{"compound": "niobium indium tin carbide (Nb4InSnC2)", "space_group": "P-6m2", "method": "PET-OMAD-S (machine-learned potential)", "G_VRH [GPa]": 79.92, "isotropic Young's modulus in the Voigt–Reuss–Hill (VRH) scheme [GPa]": 204.1, "elastic modulus C11 [GPa]": 247.8, "elastic modulus C12 [GPa]": 87.45, "elastic modulus C13 [GPa]": 117.2, "elastic modulus C33 [GPa]": 234.3}
{"compound": "tungsten molybdenum rhenium selenide (W2MoReSe8)", "space_group": "Imm2", "system": "(010)-plane biaxial strain: +3%, cell clamped out of plane", "method": "vdW-DF3-opt1", "density of electronic states g(E) within roughly 0.4 eV on either side of the Fermi level [states/eV per atom]": 0.303}
{"compound": "TiCoIrAl", "space_group": "P4222", "method": "N12", "net spin moment [μ_B/atom]": 0.2}
{"compound": "potassium indium chloride (KInCl3)", "space_group": "R3", "method": "WC", "directionally averaged hole effective mass (harmonic mean) [m₀]": 1.366}
{"compound": "Nb2VS2Se4", "space_group": "P3m1", "method": "rev-vdW-DF2", "theoretical band gap [eV]": 0.0}
{"compound": "Fe-Pt-Au compound Fe4Pt2Au3", "space_group": "Imm2", "method": "PBEsol+DMFT", "largest lasting magnetic moment of any d shell in the paramagnetic regime [μB]": 2.548, "maximum short-time (τ = 0) d-shell moment [μB]": 2.776}
{"compound": "Au2InBi", "space_group": "P4/mmm", "system": "-2.25% uniaxial strain along [100]", "method": "WC", "remark": "doubtful", "mean magnitude of the group velocity on the Fermi surface [10⁵ m/s]": 9.779}
{"compound": "sodium aluminum tantalum oxide (NaAl2TaO6)", "space_group": "R-3", "method": "BEEF-vdW", "ΔH_f [eV/atom]": -2.7}
{"compound": "calcium lanthanum manganese oxide (CaLa2MnO6)", "space_group": "R-3", "method": "vdW-DF-cx", "net spin moment [μ_B/atom]": 0.3}
{"compound": "Ti3Se5Te", "space_group": "R3", "system": "keeping the Hf3Se5Te lattice", "method": "rev-vdW-DF2", "density of electronic states g(E) within roughly 0.2 eV on either side of the Fermi level [states/eV per atom]": 0.413}
{"compound": "Lu3In3Se2S4", "space_group": "P1", "method": "LDA", "remark": "doubtful: it includes the strain energy of another functional's geometry", "ΔH_f [eV/atom]": -1.4}
{"compound": "neptunium phosphide (NpP2)", "space_group": "P4/nmm", "method": "LDA", "density of electronic states g(E) within roughly 0.2 eV on either side of the Fermi level [states/eV per atom]": 1.946, "spin polarization P close to the Fermi level [%]": 79.08, "largest atomic spin magnetic moment [μB]": 2.280}
{"compound": "Cu-Ag-Sn compound Cu2Ag3Sn", "space_group": "Cmmm", "method": "r²SCAN", "ΔH_f [eV/atom]": 0.1}
{"compound": "cesium zinc silicide (Cs2ZnSi)", "space_group": "Cmcm", "system": "(001) in-plane biaxial strain of -2%", "method": "HSE06", "largest Cs–ligand distance in the first coordination shell [Å]": 4.354, "perpendicular strain ε_⊥ along the (001) normal [%]": 1.840}
{"compound": "V3HfSSe7", "space_group": "Cm", "method": "PBEsol+DMFT", "theoretical band gap [eV]": 0.0}
{"compound": "Cd4Hg2SeSTe4", "space_group": "C222", "system": "(001) in-plane biaxial strain of -0.5%", "method": "r²SCAN", "E_strained − E_unstrained [meV/atom]": 0.263, "mean in-plane stress σ_∥ (positive = tensile) [GPa]": -0.204}
{"compound": "CO2", "space_group": "C2/c", "method": "rVV10", "cell volume per atom [A^3/atom]": 15, "experimental value": "CO2 (Pa-3): volume 14.82 Å³/atom (150 K, diffraction)"}
{"compound": "Sn2Si5C", "space_group": "I-4", "system": "(001) in-plane biaxial strain of +1.2%", "method": "r²SCAN", "perpendicular strain ε_⊥ along the (001) normal [%]": -1.078}
{"compound": "tungsten molybdenum nitride (WMo5N3)", "space_group": "P3m1", "method": "PET-MAD-S 1.6 (machine-learned potential)", "ΔH_f [eV/atom]": -0.4}
{"compound": "nickel cadmium zinc selenide (Ni2CdZn2Se5)", "space_group": "I-4m2", "method": "PBEsol", "ΔH_f [eV/atom]": -0.4}
{"compound": "S", "space_group": "P2_1/c", "system": "(010) in-plane biaxial strain of +2%", "method": "r2SCAN+D3(BJ)", "cell parameter a [Å]": 9.912, "lattice parameter b [Å]": 7.549, "c-axis lattice parameter [Å]": 9.504, "density [g cm⁻³]": 2.146, "average nearest-neighbor distance [Å]": 2.002, "minimum first-shell distance around S [Å]": 1.973, "experimental value": "S (P21/c): a = 9.68, b = 7.641, c = 9.409 Å (163 K, X-ray structure analysis, on the paper's own axes); unstrained S (monoclinic, P21/c): density 1.99 g/cm³"}
{"compound": "Hg2Zn5S7", "space_group": "I-4m2", "system": "-1% biaxial strain in the (001) plane", "method": "PBEsol", "directionally averaged hole effective mass (harmonic mean) [m₀]": 0.335, "E_strained − E_unstrained [meV/atom]": 0.993, "mean in-plane stress σ_∥ (positive = tensile) [GPa]": -0.771}
{"compound": "Al-Y compound Al2Y3", "space_group": "P4/mmm", "system": "6 GPa", "method": "PBEsol", "theoretical band gap [eV]": 0.0}
{"compound": "In5N2As3", "space_group": "R3m", "method": "r²SCAN", "ΔH_f [eV/atom]": -0.1}